Cu2Fe5S8 [P1] was studied in r²SCAN, where its enthalpy of formation equals -0.5 eV per atom.
Experiment gives PdSn4 (Ccce) a volume of 23.55 Å³/atom (diffraction). Within r²SCAN, PdSn4 [Ccce] is found to have a volume of 24 Å3/atom.